Within DFT-r2SCAN, orthorhombic ZrTi3N4 (space group Cmmm) is found to have a degree of cancellation of the positive thermal expansivity contribution by negative-γ phonon modes at T = 300 K (r2SCAN meta-GGA) of 0.00 % and a r2SCAN full-QHA average linear CTE at 300 K of 7.4 ppm/K.
Within r2SCAN+rVV10, trigonal MoTeSe (space group P-3m1) is found to have a formation energy per atom of -0.50 eV per atom.
tetragonal MgAg3 (space group I4/mmm) was studied in r2SCAN with the coupling to phonons, where its r2SCAN Sommerfeld coefficient equals 3.08 mJ/(mol K²).
rock-salt BaPo was studied in r2SCAN+rVV10, where its computed minimum vertical gap between the valence and conduction bands equals 2.17 eV.
Within DFT-HSE06, beta-NaFeO2-type MgSiN2 is found to have a computed minimum vertical gap between the valence and conduction bands of 6.02 eV. Experimentally, MgSiN2 (Pna21) has a smallest direct gap of 6.35 eV (film, optical transmittance).
tetragonal NiCu2Zn (space group P4/mmm) was studied in PBEsol, quasi-harmonic to first order, where its α_L (directional mean, 300 K, PBEsol) equals 13.7 ppm/K, its DFT-PBEsol average linear TEC in the range 300–1000 K equals 14.4 ppm/K, its PBEsol Grüneisen parameter γ at 300 K equals 2.00 and its α_V B_T (300 K, PBEsol) equals 6.83 MPa/K.
Within Boltzmann equation in r2SCAN, rhombohedral Sr3NpO6 (space group R-3) (temperature: 300) is found to have an average phonon linewidth-to-frequency ratio at 300 K from the Boltzmann transport equation with r2SCAN of 2.10 % and a ratio of coherence conductivity κ_c to total lattice thermal conductivity κ_L at 300 K (BTE with the r2SCAN functional) of 5.05 %.
monoclinic Nd3GdAl4O12 (space group Pm) was studied in Boltzmann equation in r2SCAN, where its ratio of coherence conductivity κ_c to total lattice thermal conductivity κ_L at 300 K (BTE with the r2SCAN functional) equals 12.70 % and its r2SCAN average phonon linewidth-to-frequency ratio at 300 K equals 2.2 %.